HSE06 hybrid DFT gives rhombohedral In$_3$AlAs$_3$Bi (space group R3m) a volume of 29 Å³/atom.
r2SCAN meta-GGA predicts that tetragonal Mg$_3$Y$_2$Hf (space group P4/mmm) has a calculated band gap of 0.0 eV.
DFT (PBEsol) predicts that hexagonal V$_4$ZnInN$_2$ (space group P$\bar{6}$m2) has an elastic constant C33 of 294.2 GPa, an elastic constant C44 of 107.7 GPa, a Poisson's ratio (Hill average) of 0.249, a longitudinal speed of sound in a polycrystal of 6.700 km/s, a transverse speed of sound in a polycrystal of 3.874 km/s and an elastic Debye temperature of 558.4 K.
Experiment gives unstrained GeO2 (P42/mnm) a static permittivity of 14.5 (single crystal, in the basal plane, infrared reflectance). DFT (PBEsol) gives orthorhombic germanium oxide (space group Pna2$_1$) (+1% uniaxial strain along [100]) a static permittivity of 5.
Experimentally, ZnAl2O4 (Fd-3m) has a thermal conductivity of 27.3 W/(m K) (ceramic, 97.0% dense, xenon flash). PET-MAD-S 1.6 (machine-learned potential) gives zinc aluminate spinel a mean lattice thermal conductivity at 300 K of 25.81 W/(m K) and a mean lattice thermal conductivity at 300 K with a single isotope of each element of 26.57 W/(m K).
r2SCAN meta-GGA gives monoclinic AuGa$_2$AlSb$_4$ (space group C2/m) a mean distance from the Au site to its 8 nearest neighbours of 2.945 Å.
HSE06 hybrid DFT predicts that orthorhombic Rb$_2$VCl$_3$F (space group Immm) (+2.4% uniaxial strain along [001], other dimensions held) (remark: not the ground state) has a mean distance to the nearest neighbour of 2.629 Å, a shortest distance from F to its first shell of neighbours of 2.114 Å and a longest distance from F to its first shell of neighbours of 2.114 Å.
MACE-MPA-0 (machine-learned potential) predicts that Zn2SiO4 (space group Fd-3m) (remark: without LO-TO splitting) has a top optical phonon of 778 cm-1.
PET-MAD-S 1.6 (machine-learned potential) gives rhombohedral Al$_5$B$_2$P$_2$As$_5$ (space group R3m) an elastic constant C44 of 46.89 GPa, a Poisson's ratio (Hill average) of 0.239, a Vickers hardness (empirical estimate) of 7.849 GPa, a longitudinal speed of sound in a polycrystal of 6.497 km/s, a transverse speed of sound in a polycrystal of 3.804 km/s and an elastic Debye temperature of 465.9 K.
DFT (PBEsol) predicts that tetragonal K$_2$MnCl$_4$Br$_2$ (space group I4/mmm) has a volume of 26 Å³/atom.
As measured, unstrained KNbO3 (orthorhombic perovskite, Amm2) has a highest zone-centre phonon of 601 cm⁻¹ (ceramic, Raman). DFT (PBEsol) predicts that orthorhombic perovskite potassium metaniobate (-2.4% biaxial strain in the (001) plane) (remark: without LO-TO splitting) has a top optical phonon of 624 cm-1.
DFT (PBEsol) gives tetragonal MgAg$_2$GeSe$_4$ (space group I$\bar{4}$2m) (remark: doubtful: the gap is so narrow that the bands may be crossed or inverted) a calculated smallest direct gap of 0.088 eV.